Crystal	Space group	System	measured	Functional	Remark	Result
rhombohedral ScInN₂	R3̄m, no. 166	-	-	SevenNet-0 (machine-learned potential)	-	C44 71.33 GPa
Zr2SSe2Te	P3m1	-	-	r2SCAN	doubtful: the gap is so narrow that the bands may be crossed or inverted	calculated VBM–CBM gap 0.1 eV
VReS2Te2	P-6m2	+0.75% biaxial strain in the (0001) plane	-	PBE+D3(BJ)	-	atomic volume 19 Å3/atom
cubic RbAu	Pm3̄m, no. 221	-	-	PBE	-	calculated minimum vertical band gap 1.808 eV
trigonal LiYV₃O₈	P3m1, no. 156	-	-	r2SCAN	-	net spin moment 0.2 μB/atom
α-Ti	P6₃/mmc, no. 194	-	volume = 17.66 Å³/atom (diffraction)	LDA	-	atomic volume 16 Å3/atom
cubic Sr₂HfSiO₆	Fm3̄m, no. 225	-	-	LDA	-	average high-frequency dielectric constant 4.265; directionally averaged long-wavelength refractive index 2.065; n_e − n_o 0.000
hexagonal WSe₃	P6/mmm, no. 191	-	-	PET-MAD-S 1.6 (machine-learned potential)	-	atomic volume 31 Å3/atom
tetragonal VO₂	P4₂/mnm, no. 136	in the SnO₂ lattice	-	PBEsol	-	density of states within about 0.2 eV of the Fermi energy 1.086 states/eV per atom; spin polarization near E_F 100 %; largest single-site spin moment (m_max) 1.191 μB
LiScCl₄	-	two-dimensional crystal	-	SevenNet-l3i5 (machine-learned potential)	-	lowest zone-center optical phonon frequency (negative if imaginary) 88.27 1/cm
tetragonal InGaN₂	P4/mmm, no. 123	in the InScN₂ lattice	-	PBE	-	Fermi velocity averaged over the Fermi surface 3.339 10⁵ m/s; G_VRH 83.20 GPa; polycrystalline Young's modulus (Hill) 205.4 GPa; C11 278.6 GPa; C12 21.65 GPa; C13 96.53 GPa
trigonal LiPdGaF₆	P3̄1c, no. 163	+2% (0001) biaxial strain	-	PET-OMat-S (machine-learned potential)	-	atomic volume 12 Å3/atom
A-Gd₂O₃	-	-	Gd2O3 (Ia-3): volume = 15.80 Å³/atom (293 K, diffraction)	SevenNet-l3i5 (machine-learned potential)	-	atomic volume 15 Å3/atom
trigonal Co₂AlSi₂	P3̄m1, no. 164	-	-	PBEsol	-	density of states within about 0.2 eV of the Fermi energy 0.289 states/eV per atom
orthorhombic TiVC₂	Pmmm, no. 47	-	-	PET-MAD-S 1.6 (machine-learned potential)	-	lowest zone-center optical phonon frequency (negative if imaginary) -299.8 1/cm
monoclinic InVTe₄	P2₁/m, no. 11	spin polarization neglected	-	LDA	-	atomic volume 27 Å3/atom